r2SCAN+U predicts that TiTaO4 in I41md has an average linear thermal expansion coefficient at 300 K of 3.4 ppm/°C, a mean CLTE, 300 K to 1000 K of 4.5 ppm/°C, a coefficient of thermal expansion at 300 K in the full quasiharmonic approximation of 3.4 ppm/°C, a thermodynamic Gruneisen parameter (300 K) of 0.81, an isochoric temperature derivative of pressure at 300 K of 2.2 MPa/K and a zero-point volume expansion of 0.51 % of volume.
r2SCAN+rVV10 predicts that 3R graphite (carbon) has an average linear thermal expansion coefficient at 300 K of 7.4 ppm/°C, a coefficient of thermal expansion at 300 K in the full quasiharmonic approximation of 8.6 ppm/°C, a thermodynamic Gruneisen parameter (300 K) of 0.51, an isochoric temperature derivative of pressure at 300 K of 0.81 MPa/K, a zero-point volume expansion of 0.98 % of volume and an equilibrium volume at 300 K of 8.87 Å³/atom. When it is measured, the volume is 8.74 Å³/atom (diffraction). When C (diamond, Fd-3m) is measured, the linear thermal expansion coefficient is 1.05 10⁻⁶/K (300 K) and the Grüneisen parameter is 1.1 (298 K, from expansion).
DFT (r2SCAN) predicts that ordered Mg₀.₅Cd₀.₅GeP₂ in I4̄ has an average linear thermal expansion coefficient at 300 K of 5.3 ppm/°C, a mean CLTE, 300 K to 1000 K of 6.1 ppm/°C, a coefficient of thermal expansion at 300 K in the full quasiharmonic approximation of 5.4 ppm/°C, a thermodynamic Gruneisen parameter (300 K) of 0.69, an isochoric temperature derivative of pressure at 300 K of 1.1 MPa/K and a zero-point volume expansion of 0.48 % of volume.
r2SCAN+U gives MnPtF₆ in R3̄ an average linear thermal expansion coefficient at 300 K of 18.4 ppm/°C, a coefficient of thermal expansion at 300 K in the full quasiharmonic approximation of 21.0 ppm/°C, a thermodynamic Gruneisen parameter (300 K) of 0.49, an isochoric temperature derivative of pressure at 300 K of 1.2 MPa/K, a zero-point volume expansion of 1.16 % of volume and an equilibrium volume at 300 K of 13.53 Å³/atom. Experiment gives it a volume of 13.30 Å³/atom (diffraction).
DFT (r2SCAN) predicts that BaCu2O3 in Cmmm has an average linear thermal expansion coefficient at 300 K of 11.5 ppm/°C, a coefficient of thermal expansion at 300 K in the full quasiharmonic approximation of 12.3 ppm/°C, a thermodynamic Gruneisen parameter (300 K) of 1.23, an isochoric temperature derivative of pressure at 300 K of 2.9 MPa/K, a zero-point volume expansion of 0.69 % of volume and an equilibrium volume at 300 K of 15.13 Å³/atom.
DFT (r2SCAN) predicts that zircon scandium orthovanadate has an average linear thermal expansion coefficient at 300 K of 5.7 ppm/°C, a mean CLTE, 300 K to 1000 K of 6.9 ppm/°C, a coefficient of thermal expansion at 300 K in the full quasiharmonic approximation of 5.9 ppm/°C, a thermodynamic Gruneisen parameter (300 K) of 1.05, an isochoric temperature derivative of pressure at 300 K of 2.7 MPa/K and a zero-point volume expansion of 0.65 % of volume. In the lab, ScVO4 (I41/amd) shows a linear thermal expansion coefficient of 4.05 10⁻⁶/K (zircon, along a, 293 to 1473 K, high-temperature XRD).
r2SCAN+U gives Sc₃VO₆ in R3̄ an average linear thermal expansion coefficient at 300 K of 7.0 ppm/°C, a mean CLTE, 300 K to 1000 K of 8.5 ppm/°C, a coefficient of thermal expansion at 300 K in the full quasiharmonic approximation of 7.2 ppm/°C, a thermodynamic Gruneisen parameter (300 K) of 1.41, an isochoric temperature derivative of pressure at 300 K of 3.8 MPa/K and a zero-point volume expansion of 0.74 % of volume.
DFT (r2SCAN) gives Ca₅P₈ in C2/m an average linear thermal expansion coefficient at 300 K of 12.1 ppm/°C, a mean CLTE, 300 K to 1000 K of 13.0 ppm/°C, a coefficient of thermal expansion at 300 K in the full quasiharmonic approximation of 12.9 ppm/°C, a thermodynamic Gruneisen parameter (300 K) of 1.23, an isochoric temperature derivative of pressure at 300 K of 2.0 MPa/K and a zero-point volume expansion of 0.61 % of volume.
DFT (r2SCAN) gives TaFeSi in Pnma an average linear thermal expansion coefficient at 300 K of 6.9 ppm/°C, a mean CLTE, 300 K to 1000 K of 7.5 ppm/°C, a coefficient of thermal expansion at 300 K in the full quasiharmonic approximation of 7.1 ppm/°C, an electronic part of the thermal expansion of -0.1 ppm/°C, a thermodynamic Gruneisen parameter (300 K) of 1.49 and an isochoric temperature derivative of pressure at 300 K of 4.0 MPa/K.
DFT (r2SCAN) gives antiperovskite Sc₃InN in Pm3̄m an average linear thermal expansion coefficient at 300 K of 8.7 ppm/°C, a mean CLTE, 300 K to 1000 K of 9.8 ppm/°C, a coefficient of thermal expansion at 300 K in the full quasiharmonic approximation of 9.0 ppm/°C, an electronic part of the thermal expansion of 0.1 ppm/°C, a thermodynamic Gruneisen parameter (300 K) of 1.39 and an isochoric temperature derivative of pressure at 300 K of 2.9 MPa/K.
r2SCAN+rVV10 predicts that MnAl₂Te₄ in I4̄2m has an average linear thermal expansion coefficient at 300 K of 7.5 ppm/°C, a mean CLTE, 300 K to 1000 K of 7.9 ppm/°C, a coefficient of thermal expansion at 300 K in the full quasiharmonic approximation of 7.7 ppm/°C, a thermodynamic Gruneisen parameter (300 K) of 0.61, an isochoric temperature derivative of pressure at 300 K of 0.76 MPa/K and a zero-point volume expansion of 0.34 % of volume.
DFT (r2SCAN) predicts that Cu3SbSe4 in I-42m has an average linear thermal expansion coefficient at 300 K of 11.0 ppm/°C, a mean CLTE, 300 K to 1000 K of 11.8 ppm/°C, a coefficient of thermal expansion at 300 K in the full quasiharmonic approximation of 11.8 ppm/°C, an electronic part of the thermal expansion of 0.3 ppm/°C, a thermodynamic Gruneisen parameter (300 K) of 1.19 and an isochoric temperature derivative of pressure at 300 K of 2.1 MPa/K. In experiments on Cu3SbSe4 (I-42m), the linear thermal expansion coefficient is 12.4 10⁻⁶/K (300 K).
r2SCAN+rVV10 gives ordered InSb₀.₅As₀.₅ in P4̄m2 an average linear thermal expansion coefficient at 300 K of 5.1 ppm/°C, a mean CLTE, 300 K to 1000 K of 5.5 ppm/°C, a coefficient of thermal expansion at 300 K in the full quasiharmonic approximation of 5.3 ppm/°C, a thermodynamic Gruneisen parameter (300 K) of 0.63, an isochoric temperature derivative of pressure at 300 K of 0.79 MPa/K and a zero-point volume expansion of 0.27 % of volume.
DFT (r2SCAN) predicts that Hf₂ZrN₂ in R3̄m has an average linear thermal expansion coefficient at 300 K of 6.3 ppm/°C, a mean CLTE, 300 K to 1000 K of 7.2 ppm/°C, a coefficient of thermal expansion at 300 K in the full quasiharmonic approximation of 6.5 ppm/°C, a thermodynamic Gruneisen parameter (300 K) of 1.63, an isochoric temperature derivative of pressure at 300 K of 4.0 MPa/K and a zero-point volume expansion of 0.47 % of volume.
DFT (r2SCAN) gives ordered Hf₀.₇₅Ti₀.₂₅O₂ in P1̄ an average linear thermal expansion coefficient at 300 K of 8.8 ppm/°C, a thermodynamic Gruneisen parameter (300 K) of 1.65, an isochoric temperature derivative of pressure at 300 K of 4.6 MPa/K, a zero-point volume expansion of 0.67 % of volume, an equilibrium volume at 300 K of 11.26 Å³/atom and a density at 300 K of 8.74 g cm⁻³.
DFT (r2SCAN) gives damiaoite (PtIn₂) an average linear thermal expansion coefficient at 300 K of 11.6 ppm/°C, a mean CLTE, 300 K to 1000 K of 12.0 ppm/°C, a coefficient of thermal expansion at 300 K in the full quasiharmonic approximation of 12.6 ppm/°C, an electronic part of the thermal expansion of 0.1 ppm/°C, a thermodynamic Gruneisen parameter (300 K) of 1.99 and an isochoric temperature derivative of pressure at 300 K of 3.7 MPa/K.
DFT (r2SCAN) gives ordered Mg₀.₂₅Zn₀.₇₅Se in I4̄2m an average linear thermal expansion coefficient at 300 K of 7.4 ppm/°C, a mean CLTE, 300 K to 1000 K of 7.9 ppm/°C, a coefficient of thermal expansion at 300 K in the full quasiharmonic approximation of 7.7 ppm/°C, a thermodynamic Gruneisen parameter (300 K) of 0.80, an isochoric temperature derivative of pressure at 300 K of 1.3 MPa/K and a zero-point volume expansion of 0.43 % of volume.
DFT (r2SCAN) gives D019 Fe3Sn in P63/mmc an average linear thermal expansion coefficient at 300 K of 15.4 ppm/°C, a coefficient of thermal expansion at 300 K in the full quasiharmonic approximation of 17.7 ppm/°C, a thermodynamic Gruneisen parameter (300 K) of 1.90, an isochoric temperature derivative of pressure at 300 K of 5.3 MPa/K, a zero-point volume expansion of 0.54 % of volume and an equilibrium volume at 300 K of 14.38 Å³/atom. When Fe3Sn (P63/mmc) is measured, the volume is 13.98 Å³/atom (diffraction).
DFT (r2SCAN) gives BaCuTe2O7 in Ama2 an average linear thermal expansion coefficient at 300 K of 9.9 ppm/°C, a mean CLTE, 300 K to 1000 K of 11.2 ppm/°C, a coefficient of thermal expansion at 300 K in the full quasiharmonic approximation of 10.3 ppm/°C, a thermodynamic Gruneisen parameter (300 K) of 1.01, an isochoric temperature derivative of pressure at 300 K of 2.3 MPa/K and a zero-point volume expansion of 0.71 % of volume.
DFT (r2SCAN) gives rock salt yttrium mononitride in Fm3̄m an average linear thermal expansion coefficient at 300 K of 8.5 ppm/°C, a mean CLTE, 300 K to 1000 K of 9.4 ppm/°C, a coefficient of thermal expansion at 300 K in the full quasiharmonic approximation of 8.8 ppm/°C, a thermodynamic Gruneisen parameter (300 K) of 1.81, an isochoric temperature derivative of pressure at 300 K of 4.2 MPa/K and a zero-point volume expansion of 0.56 % of volume.
DFT (r2SCAN) gives zinc blende boron monophosphide in F4̄3m an average linear thermal expansion coefficient at 300 K of 3.1 ppm/°C, a mean CLTE, 300 K to 1000 K of 5.1 ppm/°C, a coefficient of thermal expansion at 300 K in the full quasiharmonic approximation of 3.2 ppm/°C, a thermodynamic Gruneisen parameter (300 K) of 0.76, an isochoric temperature derivative of pressure at 300 K of 1.6 MPa/K and a zero-point volume expansion of 0.87 % of volume. Experimentally, it has a linear thermal expansion coefficient of 3.2 10⁻⁶/K (zinc blende, 300 K, single-crystal XRD plus neutron powder diffraction).
DFT (r2SCAN) gives trinickel silicide in Pm3̄m an average linear thermal expansion coefficient at 300 K of 11.1 ppm/°C, a mean CLTE, 300 K to 1000 K of 12.1 ppm/°C, a coefficient of thermal expansion at 300 K in the full quasiharmonic approximation of 11.8 ppm/°C, an electronic part of the thermal expansion of 0.1 ppm/°C, a thermodynamic Gruneisen parameter (300 K) of 2.17 and an isochoric temperature derivative of pressure at 300 K of 7.8 MPa/K. Experiment gives it a linear thermal expansion coefficient of 9 10⁻⁶/K (300 K).
DFT (r2SCAN) gives HfGeO4 in I41/a an average linear thermal expansion coefficient at 300 K of 4.7 ppm/°C, a mean CLTE, 300 K to 1000 K of 6.0 ppm/°C, a coefficient of thermal expansion at 300 K in the full quasiharmonic approximation of 4.8 ppm/°C, a thermodynamic Gruneisen parameter (300 K) of 1.13, an isochoric temperature derivative of pressure at 300 K of 3.2 MPa/K and a zero-point volume expansion of 0.62 % of volume.
DFT (r2SCAN) predicts that Gd₄Zr₃O₁₂ in P1̄ has an average linear thermal expansion coefficient at 300 K of 6.7 ppm/°C, a mean CLTE, 300 K to 1000 K of 7.8 ppm/°C, a coefficient of thermal expansion at 300 K in the full quasiharmonic approximation of 6.9 ppm/°C, a thermodynamic Gruneisen parameter (300 K) of 1.35, an isochoric temperature derivative of pressure at 300 K of 3.2 MPa/K and a zero-point volume expansion of 0.59 % of volume.